Computed values

DFT-HSE06 run on NbW3Al4 (No. 6) finished: V/N = 15.6 Å³/atom
PET-MAD-S 1.6 (machine-learned potential) run on Sc2InN3 (No. 164), (0001) in-plane biaxial strain of -1.2% finished: V/N = 11.5 Å³/atom
PET-OMAD-S+D3(BJ) (machine-learned potential) run on BaCdOSe (No. 186) finished: V/N = 23.9 Å³/atom
DFT-HSE06 run on Ac2Lu2Te5S (No. 8), (010) in-plane biaxial strain of -2.4% finished: V/N = 31.8 Å³/atom
r2SCAN+SOC run on SiC2As4 (No. 224) finished: V/N = 69.9 Å³/atom
optB88-vdW run on Sn6STe5 (P-3m1), at 2 GPa finished: V/N = 30.2 Å³/atom
DFT-PBEsol run on CsBr3 (cesium tribromide) (No. 166) finished: V/N = 36.2 Å³/atom
PET-MAD-S 1.6+D3(BJ) (machine-learned potential) run on SbNbO4 (No. 36), (001) in-plane biaxial strain of -0.8% finished: V/N = 13.6 Å³/atom; vs experiment: unstrained SbNbO4 (Pna21): volume 13.47 Å³/atom (diffraction)